When Mn2O5S [I41/amd] is calculated with r2SCAN+U, the largest atomic moment is 4.15 μB, the magnetisation is 0.00 T and the lead of parallel spins over the best other order is -64 meV per magnetic atom. We ran GGA-PBE on GdAgTl [P63/mmc] and found that its largest atomic moment is 7.09 μB, its magnetisation is 1.14 T, its size of the spin polarisation at Fermi level is 8 % and its lead of parallel spins over the best other order is 4 meV per magnetic atom. We ran r²SCAN on AlBr2LiSe [C222] and found that its volume is 28.8 Å³/atom. When BeCo3LiNiO8 [R3m] (ISPIN = 1) is calculated with r2SCAN+U, the calculated least direct gap is 0.89 eV. We ran GGA-PBE on AgKTe [I41/amd] and found that its volume is 48.8 Å³/atom. When S3SnZr [Pnma] is calculated with GGA-PBE, the volume is 25.5 Å³/atom. Experiment gives S3SnZr (Pnma) a volume of 23.63 Å³/atom (295 K, diffraction). We ran r2SCAN+rVV10 on stannite Cu2FeS4Sn and found that its formation energy is -0.47 eV/atom. Measurements on it find a formation enthalpy of -417.3 kJ/mol (298.15 K, calorimetry of reaction from binary sulfides). When cubic RbNiF3 [Pm-3m] is calculated with spin-polarised G0W0@HSE06 (with PBE+U's spin-orbit coupling added), the splitting of the conduction edge between the spins by G0W0 from HSE06 with spin-orbit coupling is 0.00 eV, the band gap by G0W0 from HSE06 with spin-orbit coupling is 8.85 eV and the margin from the conduction edge up to the lowest empty d level by G0W0 from HSE06 with spin-orbit coupling is 0.00 eV. We ran HSE on Ba2S6Th [I41/amd] and found that its calculated least direct gap is 1.97 eV. Experiment gives Ba2S6Th (P42/nmc) a band gap of 2.46 eV (optical measurement). When W2Ni3Si [P63/mmc] is calculated with r²SCAN, the density is 13.17 g/cm³, the energy above competing phases is -12 meV/atom, the cohesive energy is 6.06 eV/atom and the states at Fermi level is 0.66 per eV per atom. When F3Y [Cmcm] is calculated with r²SCAN, the volume is 11.9 Å³/atom. In the lab, F3Y (Pnma) shows a volume of 11.95 Å³/atom (diffraction). We ran r2SCAN+U on Be2CoO3 [Cmc21] and found that its formation energy is -2.42 eV/atom. We ran r2SCAN+U on NaMn2O4 [P2/m] and found that its volume is 12.2 Å³/atom. When Cu2KLaSb2 [C2/m] is calculated with LDA, the formation energy is -0.55 eV/atom. We ran r2SCAN+rVV10 on BrCl [Pbam] and found that its formation energy is -0.10 eV/atom. We ran r2SCAN+rVV10 on WF3 [P63/mcm] (no spin) and found that its volume is 13.0 Å³/atom. We ran r2SCAN+U on CsO [I4/mmm] and found that its formation energy is -0.91 eV/atom. Measurements on CsO (Immm) find a formation enthalpy of -1.306 eV/atom. When CsCl-type FH4N is calculated with r2SCAN+rVV10, the magnetic moment is 0.00 μB/atom. When AlCs3O3 [P21/c] (gap: G0W0, wavelength: 589, thickness: 500) is calculated with an independent-particle absorption spectrum (r2SCAN, shifted to G0W0's gap), the calculated height of the onset of absorption above the band gap is 0.51 eV, the refractive index at 589 nm is 1.74 and the birefringence at 589 nm is 0.012. When Cs3CuGe2Pb2 [Pmmn] is calculated with r2SCAN+rVV10, the calculated band gap is 0.73 eV. When Hf2O6Sn [P21/c] is calculated with r2SCANh, the volume is 11.6 Å³/atom. When Cl6CuLiRb2 [P-3m1] is calculated with r2SCAN+rVV10, the energy to give off Cl2 is 0.62 eV per molecule and the mass that the first step gives off as Cl2 is 7.8 %. When Tl2PbF4 [P4/nmm] is calculated with r2SCAN+rVV10, the formation energy is -2.17 eV/atom. We ran HSE on perovskite CaMnO3 [Pnma] and found that its narrowing of the HSE06 gap on aligning the spins is 0.36 eV and its HSE06 gap with parallel spins is 1.85 eV.